{"compound": "FrLiWO4", "space_group": "I-4", "system": "Ni substituting for Li, 1 in 4", "method": "r2SCAN", "net spin magnetization integrated over the cell [μ_B]": 1, "largest single-site spin moment (m_max) [μ_B]": 0.965}
{"compound": "HfPd2In", "space_group": "P4/mmm, tetragonal", "system": "neutral In-on-Pd antisite, relative to the pure elements, supercell of 32 atoms", "method": "HSE06", "remark": "doubtful: it includes the strain energy of another functional's geometry", "defect formation enthalpy ΔHf [eV]": 1.78}
{"compound": "Fr2Cs2CuBr3", "space_group": "Cmmm, orthorhombic", "method": "HSE06", "hole effective mass (harmonic mean over directions) [m_e]": 1.865, "energy relative to the composition-weighted average of Fr4CuBr3 and Cs4CuBr3 in their Cmmm forms [meV per atom]": -0.121}
{"compound": "Pt3AgCu8", "system": "(001)-oriented slab, around 13 Å thick, {111} surface in the parent cubic setting, substitutional Ni on the outermost Cu sites", "method": "HISS", "net magnetic moment μ [Bohr magnetons per atom]": 0.16}
{"compound": "Ni4Al", "space_group": "I4/m, tetragonal", "system": "(001) surface, thickness t = 5.3 Å", "method": "PBEsol", "vacuum work function [eV]": 4.94}
{"compound": "GeTe2", "space_group": "I-42d", "system": "(110) surface, 16.4 Å film", "method": "HSE06", "ionization potential [eV]": 5.25}
{"compound": "LaYAl2", "space_group": "Fm-3m, cubic", "method": "OFR2", "DOS within ~0.4 eV of EF [states/eV per atom]": 0.450}
{"compound": "SnTe", "space_group": "Fmmm", "method": "vdW-DF", "V/N [Å3/atom]": 38.5, "experimental value": "SnTe (Fm-3m): volume 31.55 Å³/atom (diffraction)"}
{"compound": "Ti5V3Al2N6", "space_group": "P3m1, trigonal", "method": "r2SCAN+SOC", "DOS within ~0.4 eV of EF [states/eV per atom]": 0.521}
{"compound": "Ca2Pt4ZnSn3", "space_group": "P-4m2, tetragonal", "system": "neutral Pt monovacancy (site 2 of 3), 30 atoms/cell", "method": "r2SCAN+SOC", "DOS within ~0.4 eV of EF [states/eV per atom]": 0.449}
{"compound": "Cu2ZnSiS3Te", "space_group": "Cm", "system": "(010) surface, 7.5 Å film", "method": "PET-OMAD-S+D3(BJ) (machine-learned potential)", "surface energy γ [J/m^2]": 0.84}
{"compound": "MgVF6", "space_group": "R-3, rhombohedral", "method": "SOGGA", "remark": "doubtful: the cells may differ in a second way, such as a distortion that only some of them made, so their differences needn't come from the stated change", "DOS within ~0.4 eV of EF [states/eV per atom]": 0.510}
{"compound": "Ni2Cu2In3", "space_group": "Fmm2, orthorhombic", "method": "r2SCAN+rVV10", "DOS within ~0.4 eV of EF [states/eV per atom]": 0.383}
{"compound": "TaBSe", "space_group": "R-3m", "system": "sheet, 2 layers", "method": "HSEsol", "vacuum work function [eV]": 4.86}
{"compound": "Hf2ZrSiC4", "space_group": "P3m1", "system": "(11-20) surface, 3.5 Å film", "method": "HSE06", "mean nearest-neighbor separation [Å]": 1.977, "z_max − z_min of the slab's atomic positions [Å]": 1.955, "shortest interatomic distance [Å]": 1.797}
{"compound": "InAl3Sb4", "space_group": "I-42m", "system": "neutral In-on-Al antisite (site 2 of 2), 32-atom cell", "method": "BEEF-vdW", "calculated widest DOS gap near the Fermi level EF [eV]": 0.928, "calculated HOMO-LUMO energy gap ΔEHL [eV]": 0.928}
{"compound": "Sc4C2SSe", "space_group": "P-6m2, hexagonal", "system": "(11-20) surface, thickness t = 6.9 Å", "method": "r2SCAN+SOC", "remark": "doubtful: it includes the strain energy of another functional's geometry", "surface energy γ [J/m^2]": 1.56}
{"compound": "PdNiGe", "space_group": "P4/nmm, tetragonal", "system": "Pb replacing Pd, sublattice concentration 1/8", "method": "LDA", "remark": "doubtful: it includes the strain energy of another functional's geometry", "ΔE_sub [eV]": 3.57}
{"compound": "NiCuSb2", "space_group": "P-3m1, trigonal", "system": "(11-20) surface, thickness t = 14.2 Å", "method": "LDA", "DOS within ~0.2 eV of EF [states/eV per atom]": 0.438}
{"compound": "Ta3NbV2C6", "space_group": "P3m1", "system": "Mn substituting for V (site 2 of 2), 1 in 8", "method": "PBEsol", "ΔE_sub [eV]": 1.88}
{"compound": "Ti5TaAl6", "space_group": "Cmmm", "system": "Zr substituting for Ti (next to 8 Al, 1 Ta and 3 Ti), 1 in 15", "method": "r2SCAN", "DOS within ~0.4 eV of EF [states/eV per atom]": 0.703}
{"compound": "Cd10SSe5Te4", "space_group": "P1", "system": "As substituting for Te (site 1 of 4), 1 in 8", "method": "SevenNet-0 (machine-learned potential)", "ΔE_sub [eV]": 0.99}
{"compound": "In3BNP3", "space_group": "Cm, monoclinic", "method": "B3LYP", "calculated Eg [eV]": 1.07}
{"compound": "Nb2WSi6", "space_group": "C222, orthorhombic", "method": "LDA (VWN)", "DOS within ~0.4 eV of EF [states/eV per atom]": 0.308}